Computed values

orthorhombic RuB2, +0.5% biaxial strain in the (010) plane by HSE06 -> theoretical Eg 0.00 eV [measured: unstrained RuB2 (Pmmn): band gap 0 eV (a metal, no gap)]
cubic antiperovskite Ca3GeO, at 2 GPa by BLYP (remark: without LO-TO splitting) -> highest Γ-point phonon frequency 341 cm^-1